## calcium tin lead telluride Ca$_3$Sn$_2$PbTe$_6$ [C2/m]
LDA results
volume: 30.8 Å³/atom

## Sc-Ru-Ni compound Sc$_2$RuNi [P4/mmm], at 5 GPa
r²SCAN results
volume: 15.4 Å³/atom

## BiO$_6$SbSr [P312]
GGA-PBEsol results
volume: 15.3 Å³/atom

## thorium osmium hydride ThOsH$_6$ [R-3m], at 4 GPa
HSE06 results
volume: 8.2 Å³/atom

## Pt-Sn compound PtSn$_2$ [Pnnm]
r2SCAN+D3(BJ)+SOC results
volume: 22.8 Å³/atom
expt.: PtSn2 (Fm-3m): volume 22.25 Å³/atom (diffraction)

## cesium yttrium cadmium selenide CsYCdSe$_3$ [Cmcm]
r2SCAN50 results
volume: 31.7 Å³/atom
expt.: volume 30.91 Å³/atom (153 K, diffraction)

## rock-salt ZnO [Fm-3m], -0.5% uniaxial strain along [001]
LDA results
volume: 9.3 Å³/atom
expt.: unstrained ZnO (P63mc): volume 11.90 Å³/atom (293 K, diffraction)

## K2HgSiS3Se [Cm]
GGA-PBEsol results
volume: 26.0 Å³/atom